{"compound": "long-period superstructure epsilon-Cu3Sn", "method": "rev-vdW-DF2", "lattice constant a [Å]": 5.536, "lattice constant b [Å]": 48.447, "lattice constant c [Å]": 4.286, "experiment": "a = 5.519, b = 47.768, c = 4.332 Å (293 K, diffraction, on the paper's own axes)"}
{"compound": "Th3Si2", "space_group": "P4/mbm", "method": "PET-OMat (a learned potential that was trained on PBE), at its own relaxed structure and not DFT's", "volume [Å³/atom]": 25.7, "experiment": "volume 25.50 Å³/atom (diffraction)"}
{"compound": "epsilon-tellurium tetraiodide", "method": "r2SCAN+D4", "volume [Å³/atom]": 43.4}
{"compound": "rock-salt RbCl", "space_group": "Fm-3m", "method": "MS2", "isotropic shear modulus [GPa]": 8.45, "isotropic Young's modulus [GPa]": 21.7, "isotropic Poisson's ratio": 0.282, "elastic constant C11 [GPa]": 38.8, "elastic constant C12 [GPa]": 5.5, "elastic constant C13 [GPa]": 5.5, "experiment": "shear modulus 7.4 GPa (polycrystal, 298 K), Young's modulus 19.73 GPa (NaCl structure, polycrystal, 298 K, Voigt-Reuss-Hill average of single-crystal constants, from single-crystal elastic constants), Poisson's ratio 0.296 (rock salt, 300 K, Hill average of single-crystal elastic constants, resonance), C11 36.3 GPa (295 K), C12 6.3 GPa (295 K)"}
{"compound": "pyrophanite (manganese titanate)", "method": "HSE06 hybrid DFT", "spin moment of Mn [μB]": 4.17, "experiment": "ordered moment 4.529 μB (for Mn, 5 K, neutron powder diffraction)"}
{"compound": "hexagonal CeNi2Al3", "space_group": "P6/mmm", "method": "rVV10", "lattice constant a [Å]": 5.302, "lattice constant c [Å]": 4.059, "experiment": "a = 5.28, c = 4.04 Å (CaCu5 type superstructure)"}
{"compound": "orthorhombic magnesium niobate", "space_group": "Pbcn", "method": "r2SCAN+D4", "lattice constant a [Å]": 14.188, "lattice constant b [Å]": 5.698, "lattice constant c [Å]": 5.017, "experiment": "a = 14.188, b = 5.7, c = 5.033 Å (diffraction, on the paper's own axes)"}
{"compound": "rock-salt lanthanum phosphide", "space_group": "Fm-3m", "method": "revPBE", "lattice constant a [Å]": 6.088, "experiment": "a = 6.01 Å (rock-salt)"}
{"compound": "Tl2SnS3", "space_group": "C2/m", "method": "B3LYP", "calculated band gap [eV]": 2.15, "experiment": "band gap 1.44 eV (indirect)"}
{"compound": "KI", "space_group": "Fm-3m", "method": "DFT (PBEsol)", "bulk modulus [GPa]": 12, "experiment": "bulk modulus 11.7 GPa"}
{"compound": "rhombohedral Sc3CrO6", "space_group": "R-3", "method": "revPBE+D3", "remark": "the highest polar mode's", "TO phonon at Γ [cm⁻¹]": 620}
{"compound": "Cs2PdSe8", "space_group": "I41/acd", "method": "r2SCANh", "calculated least direct gap [eV]": 2.07}
{"compound": "Cs3Bi2Br9", "space_group": "P-3m1", "method": "MS2", "volume [Å³/atom]": 39.8, "experiment": "volume 38.79 Å³/atom (diffraction)"}
{"compound": "hexagonal Mn3Sn", "space_group": "P63/mmc", "method": "r2SCAN meta-GGA", "spin moment of Mn [μB]": 3.85, "experiment": "ordered moment 3 μB (hexagonal, AB-stacked breathing kagome, for Mn, neutron diffraction)"}
{"compound": "rhombohedral chromium(III) sulfate", "space_group": "R-3", "method": "rev-vdW-DF2", "remark": "in its own antiferromagnetic order", "net magnetic moment [μB/atom]": 0.00}
{"compound": "tetragonal thulium nickel borocarbide", "space_group": "I4/mmm", "method": "r2SCAN meta-GGA", "volume [Å³/atom]": 10.5}